First-principles data

Task: estimate the PET-OMat-S (machine-learned potential) result for Ni2CuGa (P4/mmm).
Answer: minimum optical phonon frequency ω_min at the Γ point (imaginary modes negative) 150.3 cm⁻¹

Q: What does DFT-PBEsol give for ordered Ba0.5Ca0.5Mn2As2 (Pm) (remark: not the ground state)?
A: The average volume per atom is 18.8 Å3/atom.

Task: estimate the DFT-HSE06 result for CoPt2Ni9 (P-3m1) (-0.5% biaxial strain in the (0001) plane).
Answer: density of states within about 0.4 eV of the Fermi energy 0.298 states/eV per atom, electron spin polarization in an energy window around E_F -37.97 % and largest on-site spin moment 2.087 μB

Task: estimate the DFT-r2SCAN result for cubic SrMoO3 (Pm-3m).
Answer: B_0 201 GPa

Task: estimate the HSEsol result for MgSc2Co (P4/mmm).
Answer: computed band gap E_g 0.00 eV

Q: What does DFT-HSE06 give for Co6CuAg (Pmm2) (at 5 GPa) (remark: doubtful: the cells may be in different spin or electronic states, so their differences needn't come from the stated change)?
A: The density of states within about 0.2 eV of the Fermi energy is 0.277 states/eV per atom, the electron spin polarization in an energy window around E_F is -21.52 % and the largest on-site spin moment is 2.153 μB.

Task: estimate the SCAN+rVV10 result for In4AlNSb4 (R3m) (remark: doubtful: it includes the strain energy of another functional's geometry).
Answer: E_f -0.01 eV per atom

Q: What does DFT-PBEsol give for VAu (Pm-3m)?
A: The B_0 is 158 GPa.

Q: What does DFT-r2SCAN give for NiAs-type ScTe (P63/mmc) (-1.6% uniaxial strain along [11-20])?
A: The computed band gap E_g is 0.00 eV.

Task: estimate the DFT-r2SCAN result for TiS (P-6m2) (+0.8% biaxial strain in the (11-20) plane).
Answer: a-axis lattice constant 3.282 angstrom, cell parameter along the c axis 3.242 angstrom, volumetric mass density 4.418 g cm⁻³, average distance from each atom to its closest neighbor 2.486 angstrom, smallest first-neighbour distance of titanium 2.486 angstrom and longest center-to-vertex distance in the Ti coordination polyhedron 2.494 angstrom
In the lab, unstrained TiS (P-6m2) shows a = 3.287, c = 3.21 Å (powder). In the lab, unstrained TiS (hexagonal, P63/mmc) shows a density of 4.46 g/cm³ (theoretical density).

Q: What does DFT-PBEsol give for InBPAs (R3m)?
A: The density of states within about 0.2 eV of the Fermi energy is 0.297 states/eV per atom and the average Fermi velocity is 7.339 10⁵ m/s.

Q: What does HSEsol+SOC give for Ti2TaVGe2 (Immm)?
A: The computed band gap E_g is 0.00 eV.

Q: What does r²SCAN+D3(BJ) give for 4H-SnS2 (P63mc) (at 6 GPa)?
A: The average volume per atom is 20.3 Å3/atom.

Task: estimate the DFT-HSE06 result for beta-PbO.
Answer: median optical transition energy E_med 5.955 eV

Task: estimate the BEEF-vdW result for TaSn3SSe7 (P3m1) (+1% biaxial strain in the (0001) plane, other dimensions held).
Answer: density of states within about 0.4 eV of the Fermi energy 0.257 states/eV per atom, E_strained − E_unstrained 1.958 meV/atom and mean in-plane normal stress in the tension-positive convention 1.107 GPa

Task: estimate the DFT-PBEsol result for ordered Sn0.5Ge0.5Si2N4 (Pm) (+1% uniaxial strain along [100]).
Answer: electron band mass 0.43 mₑ